Calculated properties

Compound, Space group, System, Functional, Result, lab value
NbCl2I2, Immm, "neutral I-on-Cl antisite, 40-atom cell", DD-r2SCANH, calculated largest energy gap near the Fermi level 2.254 eV; calculated energy gap between occupied and unoccupied states 2.254 eV, -
ordered CdSe0.5Te0.5, Pmn2_1, "I-for-Te substitution, 25% I", MS2, calculated largest energy gap near the Fermi level 0.754 eV; calculated energy gap between occupied and unoccupied states 0.000 eV, -
Mg2HfSnO6, R3, "neutral Mg vacancy (site 2 of 2), 40-atom cell", r²SCAN, calculated largest energy gap near the Fermi level 4.208 eV; calculated energy gap between occupied and unoccupied states 0.249 eV, -
HgIn2Se2Te2, C2, "Al-for-In substitution (site 1 of 2), 1 in 10", HSE, calculated largest energy gap near the Fermi level 1.347 eV; calculated energy gap between occupied and unoccupied states 1.347 eV, -
delafossite CuGaO2, R-3m, -, Hartree-Fock+SOC, calculated largest energy gap near the Fermi level 11.34 eV; calculated energy gap between occupied and unoccupied states 11.34 eV, "band gap = 2.55 eV (powder, optical absorption)"
ordered ZnSn0.5Ge0.5N2, I-4, "In-for-Zn substitution (site 1 of 2), 1 in 8", HSE, calculated largest energy gap near the Fermi level 1.589 eV; calculated energy gap between occupied and unoccupied states 0.000 eV, -
beta-SeO2, -, "Cr-for-Se substitution (site 2 of 2), 1 in 8", HSE, calculated largest energy gap near the Fermi level 3.663 eV; calculated energy gap between occupied and unoccupied states 3.663 eV; total magnetic moment per cell 2 μ_B; maximum spin magnetic moment on a single atom 2.020 μ_B, -
LaCuS2, P2_1/c, "Sb-for-S substitution (3-fold site), 1 in 16", HSE, calculated largest energy gap near the Fermi level 1.399 eV; calculated energy gap between occupied and unoccupied states 0.000 eV, -
La2MoO6, I4_1/acd, -, r2SCANh, calculated largest energy gap near the Fermi level 3.897 eV; calculated energy gap between occupied and unoccupied states 3.897 eV, "optical gap = 3.65 eV (at an unstated temperature, by reflection spectroscopy, on a powder)"
BaH5O3Cl, P4/nmm, "Sr-for-Ba substitution, 1 in 4", HSE06+D3(BJ), calculated largest energy gap near the Fermi level 6.808 eV; calculated energy gap between occupied and unoccupied states 6.808 eV, -
ordered MoS0.25Se0.5Te1.25, P3m1, -, HSE, calculated largest energy gap near the Fermi level 0.507 eV; calculated energy gap between occupied and unoccupied states 0.507 eV, -
Li2MgI4, Cmmm, -, HSE12s, calculated largest energy gap near the Fermi level 4.314 eV; calculated energy gap between occupied and unoccupied states 4.314 eV, -